DFT results

Within PBEsol, niobium subcarbide in P-3m1 ((10-10) biaxial strain, ε = +0.8%) is found to have a volume of 13.9 Å³/atom.
InSn in P4/mmm was studied in optB88-vdW, where its volume equals 28.0 Å³/atom.
Within MS1, Ti<sub>2</sub>MoAlC<sub>2</sub> in P6<sub>3</sub>mc is found to have a volume of 12.4 Å³/atom.
In the lab, unstrained NiSi2 (Fm-3m) shows a volume of 13.17 Å³/atom (diffraction). Within r²SCAN+rVV10, fluorite-type nickel disilicide ((001) biaxial strain, ε = -1%) is found to have a volume of 12.9 Å³/atom.
Al<sub>5</sub>N<sub>3</sub>PAs in Imm2 was studied in r²SCAN, where its volume equals 14.1 Å³/atom.
Within SOGGA, Ge<sub>4</sub>Sn<sub>2</sub>S<sub>4</sub>TeSe in Cm is found to have a volume of 21.7 Å³/atom.
Within HSE06, MgY2Sc in P4/mmm is found to have a volume of 28.9 Å³/atom.
Within PBEsol, AgCuCdSiSe<sub>4</sub> in I-4 is found to have a volume of 23.4 Å³/atom.
Experimentally, TeO2 (P41212) has a volume of 14.66 Å³/atom (diffraction). Within r²SCAN+D3(BJ), paratellurite (tellurium dioxide) is found to have a volume of 14.7 Å³/atom.
Within PBEsol, MoNi in Pmma is found to have a volume of 12.7 Å³/atom.
Ni2CuZn in C2/m was studied in PET-OMat-S (machine-learned potential), where its volume equals 11.6 Å³/atom.
Within r²SCAN-L, SrMgO<sub>2</sub> in P4/nmm is found to have a volume of 13.6 Å³/atom.
Within r²SCAN, CsZnAs in C2/m is found to have a volume of 33.1 Å³/atom.
Cs<sub>3</sub>CuF<sub>6</sub> in P-1 (at 6 GPa) was studied in SevenNet-l3i5 (machine-learned potential) (remark: doubtful), where its volume equals 18.5 Å³/atom.
1T-HfS2 in P-3m1 (at 4 GPa) was studied in rVV10, where its volume equals 20.9 Å³/atom.
Within LDA, Ca<sub>3</sub>STe<sub>2</sub> in I4/mmm is found to have a volume of 27.5 Å³/atom.
Within r²SCAN, Al<sub>5</sub>P<sub>3</sub>Sb<sub>2</sub> in R3m is found to have a volume of 23.9 Å³/atom.
chalcopyrite cadmium germanium arsenide in I-42d (under uniaxial strain of -1.5% in the [110] direction) was studied in MACE-MPA-0+D3(BJ) (machine-learned potential), where its volume equals 25.2 Å³/atom.
Within PBEsol, FrNiH in Cmcm is found to have a volume of 22.8 Å³/atom.
Experiment gives MgTe2 (Pa-3) a volume of 28.89 Å³/atom (diffraction). magnesium ditelluride in Pnnm was studied in PBEsol, where its volume equals 29.6 Å³/atom.
As measured, Ni3Sn (P63/mmc) has a volume of 12.89 Å³/atom (diffraction). Within HSE06, hexagonal Ni<sub>3</sub>Sn is found to have a volume of 12.5 Å³/atom.
Cl₂CsNa in P4/nmm was studied in r²SCAN, where its volume equals 32.8 Å³/atom.
Within r²SCAN, NiAs-type magnesium selenide is found to have a volume of 20.5 Å³/atom.
Mg<sub>2</sub>CoZn<sub>2</sub>Hg in C2/m was studied in PBEsol, where its volume equals 16.1 Å³/atom.
Within HSE06, IrPt4 in I4/m is found to have a volume of 14.9 Å³/atom.
Within PBEsol+D3(BJ), CdPbSSe in P3m1 is found to have a volume of 29.4 Å³/atom.
Within HSE06+D3(BJ), Au<sub>2</sub>AsPSe<sub>8</sub> in P1 is found to have a volume of 26.9 Å³/atom.
Within HSE06, SnPbGe<sub>4</sub>S<sub>2</sub>Te<sub>4</sub> in Cm ((001) biaxial strain, ε = +1.5%) is found to have a volume of 27.8 Å³/atom.
CaTaGe in P4/nmm was studied in PET-OMAD-S (machine-learned potential), where its volume equals 21.3 Å³/atom.
CuPtSn<sub>8</sub> in C222 was studied in optPBE-vdW, where its volume equals 25.3 Å³/atom.
SnHfO4 in Pmmm was studied in MACE-MPA-0+D3(BJ) (machine-learned potential), where its volume equals 12.5 Å³/atom.
Within PET-MAD-S 1.6 (machine-learned potential), Ba<sub>8</sub>ZnCd<sub>3</sub> in C2/m is found to have a volume of 45.6 Å³/atom.